When orthorhombic MgCaAsI (space group Pmm2) (+1.5% isotropic strain within the (001) plane) is calculated with DFT (LDA), the calculated minimum direct band gap is 1.363 eV.
We ran GW (G₀W₀@PBE) on KMgP (space group P4/nmm) (-4.5% biaxial strain in the (110) plane) and found that its calculated minimum direct band gap is 3.160 eV.
When monoclinic In2Sc5N7 (space group C2/m) is calculated with DFT-PBE, the calculated minimum direct band gap is 0.961 eV.
We ran PBE0@PBE on tetragonal AlLaCaO4 (space group I4mm) (+3% isotropic strain within the (110) plane) and found that its calculated minimum direct band gap is 5.841 eV.
When monoclinic ordered Mg0.25Zn0.75O (space group Cm) (uniaxial strain ∥ [001]: -1%) is calculated with HSE06@PBE, the calculated minimum direct band gap is 3.111 eV. As measured, Mg0.25Zn0.75O (alloy, wurtzite, P63mc) has a band gap of 3.8 eV (film, 300 K, optical absorption).
When cubic ordered ZnTe0.75S0.25 (space group P-43m) ((001) in-plane biaxial strain of -2.4%, no out-of-plane cell relaxation) is calculated with PBE+D3(BJ), the calculated minimum direct band gap is 1.185 eV.
We ran hybrid DFT (HSE06) on tetragonal ZrTiSn2O6 (space group P4/mmm) and found that its calculated minimum direct band gap is 2.503 eV.
When Ba3P6N8O6 (space group P-3) (+3% shear strain between [1-100] and [11-20]) is calculated with DFT-PBEsol, the calculated minimum direct band gap is 4.571 eV.
When SrAl2PbO6 (space group R32) is calculated with SCAN (remark: doubtful: the gap is so narrow that the bands may be crossed or inverted), the calculated minimum direct band gap is 0.077 eV.
When monoclinic TiSn2Pb3O9 (space group Pm) is calculated with HSE03, the calculated minimum direct band gap is 3.103 eV.
When orthorhombic ordered W0.5Mo0.5O3 (space group Imma) (uniaxial strain ∥ [010]: +1%) is calculated with DFT (r2SCAN), the calculated minimum direct band gap is 0.479 eV.
When a two-dimensional crystal of HfNBr (under an in-plane biaxial strain of +1%) is calculated with DFT-PBEsol, the calculated minimum direct band gap is 1.921 eV.
We ran B3LYP on AlN and found that its calculated minimum direct band gap is 6.245 eV. Measurements on it find a band gap of 6.2 eV (2H, direct).
When tetragonal VTi2AlO8 (space group I-4) is calculated with DFT (r2SCAN), the calculated minimum direct band gap is 1.807 eV.
When NaCl-type BaSe (+1.6% isotropic strain within the (001) plane) is calculated with GW (G₀W₀@PBE), the calculated minimum direct band gap is 3.490 eV. Experimentally, unstrained BaSe (NaCl structure, Fm-3m) has a smallest direct gap of 3.66 eV (2 K, at X).
When Pb2ZrTiO6 (space group Pmm2) (started as Pmm2) is calculated with r2SCAN0, the calculated minimum direct band gap is 4.674 eV.